Calculations on trigonal TaNbN (P3m1) with DFT (PBEsol) yield a lattice parameter a of 3.100 Å, a lattice parameter c of 4.799 Å, a ρ_calc of 11.96 g/cc, a mean distance to the closest neighbouring atom of 2.152 Å and a smallest interatomic separation of 2.149 Å. Calculations on rock-salt indium nitride with DFT (PBE) yield a highest Γ-point phonon frequency of the simulation cell of 454.5 cm⁻¹. With DFT (r2SCAN), we obtain for tetragonal TiTaRu₂ (P4/mmm) (remark: doubtful) a D(E) averaged from about 0.4 eV below to about 0.4 eV above E_F of 0.685 states/eV per atom. Calculations on a (100)-oriented surface of monoclinic GeSiN₂O (P2₁) (19.2 Å film) with HSE03 yield an ionization potential (IP) of 7.6 eV. With RPBE, we obtain for a (001)-oriented surface of cubic PbBi (Fm3̄m) (12.8 Å film) (remark: doubtful: it includes the strain energy of another functional's geometry) a surface energy of -0.1 J m⁻². Calculations on N-site C (C_{N}) (next to 3 Mn and 3 Mo) in trigonal MgMnMo₂N₄ (P3̄m1) (6.25% C) with hybrid DFT (HSE06) yield a net spin magnetization integrated over the cell of 19 μB and a maximum spin magnetic moment on a single atom of 4.106 μB. With PBEsol+D3, we obtain for a sheet of Al2SeS (R3m) (2 layers) (remark: doubtful) an ionization potential (IP) of 6.1 eV. With DFT (PBE), we obtain for tetragonal lanthanum aluminum germanide (I4₁md) (remark: doubtful: it includes the strain energy of another functional's geometry) a heat of formation of -0.7 eV per atom. With DFT-LDA, we obtain for monoclinic ordered TiSnS₃.₅Te₀.₅ (Pm) (remark: doubtful) a D(E) averaged from about 0.4 eV below to about 0.4 eV above E_F of 0.179 states/eV per atom. Calculations on monoclinic BiSb₃Te₆ (Pm) with PET-MAD-S 1.6+D3(BJ) (machine-learned potential) yield a heat of formation of -0.2 eV per atom. Calculations on As-site Si (Si_{As}) in trigonal In₃NAsSb (P3m1) (1 in 4) with DFT-LDA (remark: doubtful: it includes the strain energy of another functional's geometry) yield a substitution energy E_sub of 1.1 eV. Calculations on the (100) surface of Zn3O2S (Imm2) (5.2 Å film) with HSE06@PBE yield a computed min. direct gap of 3.403 eV. With PBE+D3(BJ), we obtain for a 2D slab of monoclinic ordered Sn₀.₅Ge₀.₅Se₂ (P2/m) (3 layers) (remark: doubtful) a D(E) averaged from about 0.2 eV below to about 0.2 eV above E_F of 0.111 states/eV per atom. Calculations on a 2D slab of trigonal MoSSe (P3̄m1) (1 layer) with hybrid DFT (HSE06) (remark: doubtful) yield an ionization potential (IP) of 5.7 eV. Calculations on I substituting for Se (next to 2 Ta and 1 Zr) in a sheet of HfZrTaSe6 (1 in 18) with DFT (PBEsol) yield a lattice parameter a of 3.628 Å, a cell length b of 18.95 Å, a height difference Δz between the highest and lowest atoms of 3.497 Å, a mean distance between the dopant and its 3 nearest neighbours of 2.976 Å and a relative variation of the area per atom of 1.016 %. Calculations on a (112̄0)-oriented surface of trigonal BeZnO₂ (P3m1) (7.4 Å film) with DFT (PBE) yield a surface energy of 0.5 J m⁻². In experiments on WS2 (R3m), the electron affinity is 3.62 eV (film, 1 layer, inverse photoemission with UPS). Calculations on a 2D slab of hexagonal tungsten disulfide (P6₃/mmc) (2 layers) with DFT-LDA yield an electron affinity χ of 4.2 eV. With DFT (PBEsol), we obtain for a (112̄0)-oriented surface of trigonal VSiC₂ (P3m1) (4.7 Å film) a work function Φ of 4.6 eV. Measurements on HfO2 (phase not stated) find an electron affinity of 2.5 eV. Calculations on a (100)-oriented surface of tetragonal hafnia (P4₂/nmc) (7.1 Å film) with RPBE yield an electron affinity χ of 1.8 eV. Calculations on monoclinic Hf₂TiSnO₈ (P2) with DFT (PBE) (remark: doubtful) yield an electron band mass of 1.30 m_e. With hybrid DFT (HSE06), we obtain for a (112̄0)-oriented surface of rhombohedral MgAl₂N₂ (R3̄m) (6.1 Å film) an electron affinity χ of 2.8 eV. Calculations on rhombohedral ordered Mg₀.₅Zn₀.₅GeO₃ (R3) with hybrid DFT (HSE06) yield a computed E_g of 4.5 eV. With DFT-LDA, we obtain for rhombohedral MgPbSeTe (R3m) a Debye temperature from elastic constants of 229.7 K. In experiments on MoSi2 (I4/mmm), the work function is 4.73 eV. With DFT (PBEsol), we obtain for a (0001)-oriented surface of β-molybdenum disilicide (11.0 Å film) a work function Φ of 4.3 eV.